formula; symmetry; system; functional; remark; result; observed
Zr2Ru5Si3; R-3m, #166; -; DFT (PBEsol); -; "shear modulus 107 GPa; Young modulus 281 GPa"; -
CdSiN2; Pna21; -; r2SCAN+rVV10; -; "flatness of the equilibrium crystal shape 1.061; ⟨γ⟩_Wulff 2.27 J/m²"; -
Ta5N6; P63/mcm; -; DFT (PBEsol); -; net spin moment 0.0 μ_B/atom; -
potassium metaborate; R-3c, #167; -; r2SCAN's bands and phonons, by Fröhlich's formula; -; larger of the electron and hole Fröhlich coupling constants, using r2SCAN phonons 7.3; -
Nb6InBi; Pm-3; (210) surface; r2SCAN meta-GGA; -; surface energy per unit area 1.9 J/m²; -
Cu(BF4)F; C2/c; (110) surface; r2SCAN meta-GGA; -; "oxygen adsorption energy calculated with the r²SCAN functional 4.607 eV; ΔE_ads(OOH) at the r²SCAN level 4.36 eV; r²SCAN adsorption energy difference ΔE_O − ΔE_OOH 0.24 eV"; -
Zr2TaC3; I4/mmm, #139; -; r2SCAN meta-GGA; -; "volumetric mass density 8.96 g/cm^3; energy relative to the most stable decomposition products 30 meV per atom; cohesive energy Ec 7.92 eV/atom; Fermi-level density of states 0.21 per eV per atom"; -
CaMgF4; P21/c, #14; -; r2SCAN meta-GGA; -; cell volume per atom 12 A^3/atom; -
Ru7IrO16; Immm; -; r2SCAN meta-GGA; -; "shear modulus 108 GPa; Young modulus 286 GPa"; -
BiAlO3; Pcca, #54; -; r2SCAN meta-GGA; -; calculated Eg (direct) 2.86 eV; -
Fe8Al3; R-3m, #166; -; DFT (PBEsol); -; E_f -0.2 eV/atom; -
ordered CdSe0.2S0.8; Cmc21, #36; -; HSE06 hybrid DFT; -; "calculated Eg (direct) 2.07 eV; calculated band gap with SOC 2.03 eV"; -
MgPd6Sn(2 0 1) surface; P4/mmm, #123; sites: 1; RPA, on RPBE's structures; -; E_ads(C) from the RPA 2.12 eV; -
Ag2GeS3; P21/c, #14; -; DD-RSH-CAM with spin-orbit coupling; -; calculated band-gap energy 2.5 eV; Ag2GeS3 (Cmc21): band gap 1.98 eV (optical absorption edge)
Ag2CdGeTe4; I-4; -; QSGW with the vertex; -; "QP energy gap at the vertex-corrected QSGW level 1.06 eV; minimum vertical gap Eg,dir at the vertex-corrected QSGW level 1.06 eV"; -
Ho2Al3Si2; C2/m; -; r2SCAN meta-GGA; -; compression modulus 95 GPa; -
zinc cyanamide; I-42d, #122; -; r2SCAN meta-GGA; -; ε_elec from r2SCAN 3.47; -
Ti3Se4(10-10) surface; P63/m, #176; slab: large; r2SCAN meta-GGA; -; hydrogen adsorption energy calculated with the r²SCAN functional -1.23 eV; -
InGaS3; Cmc21, #36; -; r2SCAN meta-GGA; -; ε_elec from r2SCAN 5.94; -
Mg(ClO4)2·2H2O; C2/m, #12; -; r2SCAN+rVV10; -; calculated Eg (direct) 6.49 eV; -
Ag8In8PTe7Se8; C2; -; HSEsol; -; cell volume per atom 29 A^3/atom; -
Mg3In2Se6; R3, #146; -; G₀W₀@r2SCAN (with r2SCAN's spin-orbit coupling added); -; "minimum vertical band gap from one-shot GW with spin-orbit coupling 2.56 eV; calculated ΔEg (direct minus fundamental, SOC-corrected G0W0) 0.00 eV"; -
Ti2Si(3 1 2) surface; I4/mcm, #140; -; DFT-LDA; -; work function 4.2 eV; -
AgInS2; Pna21; -; HSE06 hybrid DFT; -; calculated Eg (direct) 1.61 eV; band gap 1.96 eV (orthorhombic, single crystal)
Cd2Ga2O5; R3m; (11-20) surface; the study of adsorption in HSE06+D4 (starting from r2SCAN's structures); at this coverage; E_ads(H) from HSE06+D4 -1.026 eV; -
FeVMoO7; P-1; (010) surface; r2SCAN+U; -; "E_ads (H2O, metal/metalloid ion site) -0.70 eV; E_ads (NH3, metal/metalloid ion site) -1.02 eV; H2O adsorption energy minus NH3 adsorption energy on a metal/metalloid cation 0.32 eV"; -
ordered As2Se1.5S1.5; Pmc21, #26; -; G₀W₀@r2SCAN (with r2SCAN's spin-orbit coupling added); -; "minimum vertical band gap from one-shot GW with spin-orbit coupling 1.38 eV; calculated ΔEg (direct minus fundamental, SOC-corrected G0W0) 0.12 eV"; -
BiCuS2; Pnma; (015) surface; r2SCAN+rVV10; -; surface energy per unit area 0.5 J/m²; -
Sc9Ge3N5; P-62m; -; r2SCAN meta-GGA; -; "volumetric mass density 4.50 g/cm^3; cohesive energy Ec 5.75 eV/atom; Fermi-level density of states 0.296 per eV per atom"; -
Cu4Hg8Ga3TaS16; I-4, #82; -; HSE06 hybrid DFT; -; calculated band-gap energy 0.0 eV; -
moganite (silicon dioxide); -; -; r2SCAN+rVV10; -; compression modulus 34 GPa; SiO2 (amorphous, silica glass): bulk modulus 37 GPa
Mn4C; Pm-3m; -; r2SCAN meta-GGA; -; net spin moment 1.1 μ_B/atom; -